Calculated properties

| compound | space group | case | method | remark | result | measured |
|---|---|---|---|---|---|---|
| Au1 Cu2 Sn1 | Pmmn, #59 | - | r2SCAN | - | density of states within about 0.2 eV of the Fermi energy 0.250 states/eV per atom | - |
| H6 Hf1 Pb1 | R-3m, #166 | on the lattice of BaHfH6 | PBEsol | - | density of states within about 0.2 eV of the Fermi energy 0.268 states/eV per atom | - |
| Ag2 Cu4 Ga1 Sn1 | Amm2, #38 | -1% biaxial strain in the (010) plane | PBEsol | - | density of states within about 0.2 eV of the Fermi energy 0.265 states/eV per atom; strain energy E<sub>s</sub> 0.516 meV/atom; average in-plane normal stress (+ tensile, − compressive) -0.502 GPa | - |
| B1 yttrium monoselenide | - | at 1.5 GPa | PBEsol | - | density of states within about 0.2 eV of the Fermi energy 0.484 states/eV per atom; mean carrier speed at the Fermi energy 8.654 10⁵ m/s; melting temperature 2493 K | YSe (Fm-3m) at ambient pressure: melting point = 2390 K (polycrystal, visual polythermal analysis) |
| Al1 Bi1 Ni3 | P-6m2, #187 | - | AM05 | - | density of states within about 0.2 eV of the Fermi energy 0.633 states/eV per atom | - |
| thallium monoselenide (TlSe) | P6<sub>3</sub>/mmc, #194 | started as NiAs type | LDA | - | density of states within about 0.2 eV of the Fermi energy 0.304 states/eV per atom; energy relative to the I4/mcm phase -7.09 meV/atom | - |
| Nb1 Ru2 Ti1 | P4/mmm, #123 | -1% biaxial strain in the (001) plane | PBE | - | density of states within about 0.2 eV of the Fermi energy 0.952 states/eV per atom; mean carrier speed at the Fermi energy 3.327 10⁵ m/s; strain energy E<sub>s</sub> 1.673 meV/atom; average in-plane normal stress (+ tensile, − compressive) -1.655 GPa | - |
| germanium monotelluride (GeTe) | P6<sub>3</sub>/mmc, #194 | - | rev-vdW-DF2 | doubtful | density of states within about 0.2 eV of the Fermi energy 0.113 states/eV per atom | - |
| W5Mo3 | P2 | - | LAK | - | density of states within about 0.2 eV of the Fermi energy 0.406 states/eV per atom | - |
| RbBiRu2O6 | P4/mmm | - | r2SCAN+rVV10 | - | density of states within about 0.2 eV of the Fermi energy 0.418 states/eV per atom | - |
| Ti3V2N5 | Immm | -1.5% uniaxial strain along [100] | PBEsol | - | density of states within about 0.2 eV of the Fermi energy 0.603 states/eV per atom; strain energy E<sub>s</sub> 2.775 meV/atom; axial stress under uniaxial loading (tensile positive) -6.488 GPa | - |
| Ni1 Sb2 Tl1 | P-4m2, #115 | on the lattice of TlAlSb2 | PBEsol | - | density of states within about 0.2 eV of the Fermi energy 0.531 states/eV per atom; mean carrier speed at the Fermi energy 4.178 10⁵ m/s; Voigt–Reuss–Hill shear modulus 9.34 GPa; polycrystalline Young's modulus (Hill) 23.33 GPa; single-crystal elastic constant C11 62.69 GPa; single-crystal elastic constant C12 6.63 GPa | - |
| Ni3 Ru1 Si4 | R3, #146 | - | optB88-vdW | - | density of states within about 0.2 eV of the Fermi energy 0.329 states/eV per atom | - |
| α-iron disilicide | - | - | PBE | - | density of states within about 0.2 eV of the Fermi energy 0.379 states/eV per atom; mean carrier speed at the Fermi energy 2.318 10⁵ m/s | - |
| Pt3 W1 | I4/mmm, #139 | -2.25% biaxial strain in the (001) plane, other dimensions held | r2SCAN | - | density of states within about 0.2 eV of the Fermi energy 0.575 states/eV per atom; mean carrier speed at the Fermi energy 5.158 10⁵ m/s; strain energy E<sub>s</sub> 34.65 meV/atom; average in-plane normal stress (+ tensile, − compressive) -17.41 GPa | - |
| Al2 Cu1 Ni1 | Imm2, #44 | - | PBEsol | - | density of states within about 0.2 eV of the Fermi energy 0.379 states/eV per atom; mean carrier speed at the Fermi energy 6.698 10⁵ m/s | - |